When Al2O3 (phase not stated) is measured, the mean surface energy is 0.9 J/m². DFT-r2SCAN predicts that orthorhombic alumina(100) surface (Cmc21) (slab thickness = 19.4 Å) has a surface energy γ of 2.0 J/m^2.
r2SCAN-L gives monoclinic BiSbTe3 (C2/m) (remark: doubtful: it relaxed to a cell whose proportions differ from the given one's by over 8%) a near-Fermi-level density of states (DOS, window half-width ≈ 0.4 eV) of 0.202 states/eV per atom.
DFT-HSE06 gives a carbon dopant on a nitrogen site (C_N) in orthorhombic TiYNO2 (I212121) (1 of 8 replaced) (remark: doubtful: it includes the strain energy of another functional's geometry) a ΔE_sub of 4.4 eV.
DFT-r2SCAN gives monoclinic RbBr2Cl (Cm) a calculated smallest direct gap of 2.658 eV.
r2SCAN+D3(BJ)+SOC predicts that cubic ZnPtHfMg(110) surface (F-43m) (slab thickness = 6.8 Å) has a near-Fermi-level density of states (DOS, window half-width ≈ 0.2 eV) of 0.604 states/eV per atom.
DFT-PBEsol gives orthorhombic Ni5Mo(100) surface (Cmmm) (slab thickness = 3.6 Å) a surface energy γ of 2.7 J/m^2.
DFT-PBEsol gives trigonal In2PSb (P-3m1) a ΔEf of 0.0 eV/atom.
DFT-PBEsol gives monoclinic Mo5V2(001) surface (C2/m) (slab thickness = 20.4 Å) a surface energy γ of 3.6 J/m^2.
TM gives a gallium dopant on a germanium site (Ga_Ge) in orthorhombic AlYGeO5 (Pbam) (1 of 4 replaced) a net spin magnetization integrated over the cell of 1 Bohr magnetons and a largest local spin magnetic moment μ_spin of 0.175 Bohr magnetons.
DFT-PBEsol gives tetragonal potassium orthovanadate(100) surface (I-42m) (slab thickness = 8.3 Å) a surface energy γ of 0.5 J/m^2.
r2SCAN+rVV10 gives a 2D sheet of hexagonal titanium diselenide (P63/mmc) (layer number N = 1) (remark: doubtful: it includes the strain energy of another functional's geometry) a ΔEf of -1.2 eV/atom.
In experiments on PdF2 (P42/mnm), the volume is 13.87 Å³/atom (diffraction). DFT-PBEsol predicts that rutile-type palladium(II) fluoride has a cell volume per atom of 13 Å³ per atom.
r2SCAN+rVV10 predicts that a neutral titanium vacancy (V_Ti) (14-fold site) in tetragonal PdCoTi4 (P4/mmm) (24-atom simulation cell) has a near-Fermi-level density of states (DOS, window half-width ≈ 0.4 eV) of 0.752 states/eV per atom, an electron spin polarization in an energy window around EF of 10.82 %, a net spin magnetization integrated over the cell of 5.186 Bohr magnetons and a largest local spin magnetic moment μ_spin of 1.312 Bohr magnetons.
SG4 gives tetragonal PtMg2SrGe(100) surface (I4mm) (slab thickness = 6.6 Å) a work function of 3.2 eV.
DFT-PBEsol predicts that monoclinic Sn3Ir2 (C2/c) has a near-Fermi-level density of states (DOS, window half-width ≈ 0.2 eV) of 0.363 states/eV per atom.
PET-OMAD-S (machine-learned potential) predicts that orthorhombic Ag5CuLa2Sr (Amm2) (remark: doubtful: it relaxed to a cell whose proportions differ from the given one's by over 8%) has a polycrystalline shear wave velocity of 1.535 km/s and an elastic Debye temperature θD of 179.9 K.